Within MACE-MPA-0 (machine-learned potential), beta-MgPd₃ (Pm-3m) is found to have a longitudinal acoustic velocity (polycrystalline average) of 4.131 km s⁻¹, a speed of sound (shear waves, polycrystal) of 1.967 km s⁻¹ and a Θ_D (elastic) of 262.1 K.

Within MACE-MPA-0 (machine-learned potential), cubic AlCu₂Zr (Fm-3m) (lattice fixed to that of ZrCu₂Cd) is found to have a longitudinal acoustic velocity (polycrystalline average) of 5.079 km s⁻¹, a speed of sound (shear waves, polycrystal) of 2.870 km s⁻¹ and a Θ_D (elastic) of 372.8 K.

cubic Fe₂Ni (Fm-3m) was studied in PET-OMat-S (machine-learned potential), where its longitudinal acoustic velocity (polycrystalline average) equals 4.211 km s⁻¹, its speed of sound (shear waves, polycrystal) equals 0.533 km s⁻¹ and its Θ_D (elastic) equals 76.21 K. As measured, Fe2Ni (alloy, Fm-3m) has a Debye temperature of 372.7 K (from elastic constants, from ultrasonic elastic constants at 298 K).

Within SevenNet-0 (machine-learned potential), cubic perovskite LaO₃Sc (Pm-3m) is found to have a longitudinal acoustic velocity (polycrystalline average) of 6.966 km s⁻¹, a speed of sound (shear waves, polycrystal) of 3.879 km s⁻¹ and a Θ_D (elastic) of 539.4 K.

beta-germanium telluride was studied in MACE-MPA-0 (machine-learned potential), where its longitudinal acoustic velocity (polycrystalline average) equals 3.877 km s⁻¹, its speed of sound (shear waves, polycrystal) equals 2.294 km s⁻¹ and its Θ_D (elastic) equals 251.8 K. When GeTe (R3m) is measured, the longitudinal speed of sound is 3.3 km/s (polycrystal, resonant ultrasound spectroscopy) and the Debye temperature is 166 K (calorimetric, from liquid-helium-range heat capacity). When GeTe (rhombohedral, R3m) is measured, the transverse speed of sound is 1.959 km/s (ceramic, 300 K, ultrasonic flaw detector).

cubic CuW (Pm-3m) was studied in EAM (force field) (remark: doubtful: the cell is unstable against strain in DFT), where its longitudinal acoustic velocity (polycrystalline average) equals 5.188 km s⁻¹, its speed of sound (shear waves, polycrystal) equals 2.651 km s⁻¹ and its Θ_D (elastic) equals 366.6 K.

AgCo3 (Pm-3m) was studied in MACE-MPA-0 (machine-learned potential), where its longitudinal acoustic velocity (polycrystalline average) equals 5.325 km s⁻¹, its speed of sound (shear waves, polycrystal) equals 2.801 km s⁻¹ and its Θ_D (elastic) equals 400.4 K.

Within PET-MAD-S 1.6 (machine-learned potential), cubic titanium arsenide (Fm-3m) is found to have a longitudinal acoustic velocity (polycrystalline average) of 5.928 km s⁻¹, a speed of sound (shear waves, polycrystal) of 3.500 km s⁻¹ and a Θ_D (elastic) of 445.9 K.